Simulation summary

Crystal	Space group	System	Functional	Remark	Result	expt.
ordered InAs0.5P0.5	P-4m2	-	MACE-MPA-0 (machine-learned potential)	-	volume 28 A^3/atom	-
ordered Hg0.25Mg0.75S0.5Se0.5	P3m1	(11-20) face, 8.3 Å film	GGA-PBEsol	-	theoretical direct band gap 2.003 eV	-
GeS2	-	ultrathin sheet	GGA-PBEsol	-	electron affinity χ 4.2 eV	-
RuCuAl2	P4/mmm	point defect Si_Al, 1 in 16	DFT-LDA	doubtful: it includes the strain energy of another functional's geometry	ΔE_sub 0.5 eV	-
K4AgAuP2	C2/m	-	GGA-PBEsol	doubtful	direction-averaged hole mass mh (harmonic mean) 1.617 m_0	-
ZrTiSe4	P2/m	Bi substituting for Zr, under +2.4% of biaxial strain in the (100) plane, 1 in 4	PBE+D3(BJ)	-	a-axis length 5.837 Å; unit-cell parameter b 3.700 Å; lattice constant c 6.415 Å; mean dopant–neighbour distance over the 6 closest atoms 2.860 Å; per-atom volume change ΔV/V0 -0.416 %	-
ordered AgTiSi0.5Ge0.5	Pmn21	-	DFT-LDA	doubtful: it includes the strain energy of another functional's geometry	ΔHf -0.3 eV/atom	-
RuGe	Pm-3m	point defect Ge_Ru^0, 32-atom cell, Ru-rich	PET-OMat-S+D3(BJ) (machine-learned potential)	-	energy of formation 3.3 eV	-
MnCoPd2	Pmmm	(110) face, 6.7 Å film	MACE-MPA-0 (machine-learned potential)	-	surface energy 1.5 J m-2	-
PtSSe	P3m1	sheet, 5 layers	rev-vdW-DF2	-	mean nearest-neighbour (NN) spacing 2.459 Å; thickness excluding van der Waals radii 22.32 Å; mean interlayer distance 4.944 Å	-
AgBiO3	R-3	-	GGA-PBEsol	-	volume 14 A^3/atom	volume 14.81 Å³/atom (diffraction)
MgAl	Pmma	-	DFT-LDA	doubtful: it includes the strain energy of another functional's geometry	mixing energy relative to Mg and Al in the P63/mmc structure -6.810 meV/atom	-